Calculated properties

fülöppite Pb$_3$Sb$_8$S$_{15}$
functional: r2SCAN+rVV10
conduction-band density-of-states effective mass: 1.4 m_e
electron effective density of states (Nc) at 300 K: 4e+19 cm^-3
energy separation to the next conduction band: 0.01 eV
m$_h$: 1.4 m_e
DOS effective mass m*$_{DOS}$ (holes): 1.4 m_e
N$_v$ at 300 K: 4.3e+19 cm^-3

La$_2$MnO$_2$Se$_2$ (P$\bar{4}$m2)
functional: r²SCAN
conduction-band density-of-states effective mass: 1.0 m_e
electron effective density of states (Nc) at 300 K: 2.5e+19 cm^-3
splitting between the lowest CB and the next like-spin CB: 0.04 eV
m$_h$: 2.1 m_e
DOS effective mass m*$_{DOS}$ (holes): 7.0 m_e
N$_v$ at 300 K: 4.6e+20 cm^-3

KCr3Te3 (P63/m)
functional: r²SCAN
conduction-band density-of-states effective mass: 2.0 m_e
electron effective density of states (Nc) at 300 K: 7.2e+19 cm^-3
splitting between the lowest CB and the next like-spin CB: 0.08 eV
m$_h$: 2.1 m_e
DOS effective mass m*$_{DOS}$ (holes): 3.0 m_e
N$_v$ at 300 K: 1.3e+20 cm^-3

SrLa$_2$TeO$_7$ (P2$_1$/c)
functional: r²SCAN
conduction-band density-of-states effective mass: 0.68 m_e
electron effective density of states (Nc) at 300 K: 1.4e+19 cm^-3
energy separation to the next conduction band: 0.31 eV
m$_h$: 5.6 m_e
DOS effective mass m*$_{DOS}$ (holes): 6.9 m_e
N$_v$ at 300 K: 4.6e+20 cm^-3

BaHfF$_6$ (barium hexafluorohafnate) (Fm$\bar{3}$m)
functional: r²SCAN
conduction-band density-of-states effective mass: 0.67 m_e
electron effective density of states (Nc) at 300 K: 1.4e+19 cm^-3
energy separation to the next conduction band: 0.56 eV
m$_h$: 14 m_e
DOS effective mass m*$_{DOS}$ (holes): 36 m_e
N$_v$ at 300 K: 5.3e+21 cm^-3

K5Li2NdF10 (Pnma, orthorhombic)
functional: r²SCAN
conduction-band density-of-states effective mass: 0.60 m_e
electron effective density of states (Nc) at 300 K: 1.2e+19 cm^-3
energy separation to the next conduction band: 0.15 eV
m$_h$: 18 m_e
DOS effective mass m*$_{DOS}$ (holes): 14 m_e
N$_v$ at 300 K: 1.4e+21 cm^-3

IrSiS (P2$_1$)
functional: r²SCAN
conduction-band density-of-states effective mass: 2.0 m_e
electron effective density of states (Nc) at 300 K: 7.3e+19 cm^-3
energy separation to the next conduction band: 0.16 eV
m$_h$: 0.62 m_e
DOS effective mass m*$_{DOS}$ (holes): 2.8 m_e
N$_v$ at 300 K: 1.2e+20 cm^-3

Li4I3Br (Pmn21)
functional: r2SCAN+rVV10
conduction-band density-of-states effective mass: 0.37 m_e
electron effective density of states (Nc) at 300 K: 5.6e+18 cm^-3
energy separation to the next conduction band: 0.83 eV
m$_h$: 2.9 m_e
DOS effective mass m*$_{DOS}$ (holes): 5.7 m_e
N$_v$ at 300 K: 3.4e+20 cm^-3

CaAgSb (F$\bar{4}$3m)
functional: r2SCAN+rVV10
conduction-band density-of-states effective mass: 1.5 m_e
electron effective density of states (Nc) at 300 K: 4.5e+19 cm^-3
energy separation to the next conduction band: 1.56 eV
m$_h$: 0.19 m_e
DOS effective mass m*$_{DOS}$ (holes): 0.45 m_e
N$_v$ at 300 K: 7.7e+18 cm^-3
lab value: CaAgSb (Pnma): hole mass 0.5 m_e (polycrystal, 323 K, Seebeck and Hall data)

RbBi$_3$O$_4$Br$_2$ (Amm2)
functional: r²SCAN
conduction-band density-of-states effective mass: 1.2 m_e
electron effective density of states (Nc) at 300 K: 3.5e+19 cm^-3
energy separation to the next conduction band: 0.94 eV
m$_h$: 2.2 m_e
DOS effective mass m*$_{DOS}$ (holes): 6.3 m_e
N$_v$ at 300 K: 3.9e+20 cm^-3

KSrBiCl$_6$ (P$\bar{3}$1c)
functional: r2SCAN+rVV10
conduction-band density-of-states effective mass: 3.9 m_e
electron effective density of states (Nc) at 300 K: 1.9e+20 cm^-3
energy separation to the next conduction band: 0.00 eV
m$_h$: 34 m_e
DOS effective mass m*$_{DOS}$ (holes): 22 m_e
N$_v$ at 300 K: 2.6e+21 cm^-3

C11H11CaNO7 (P-1)
functional: r2SCAN+rVV10
conduction-band density-of-states effective mass: 4.2 m_e
electron effective density of states (Nc) at 300 K: 2.1e+20 cm^-3
energy separation to the next conduction band: 0.30 eV
DOS effective mass m*$_{DOS}$ (holes): 16 m_e
N$_v$ at 300 K: 1.7e+21 cm^-3
energy separation between the two highest valence bands: 0.31 eV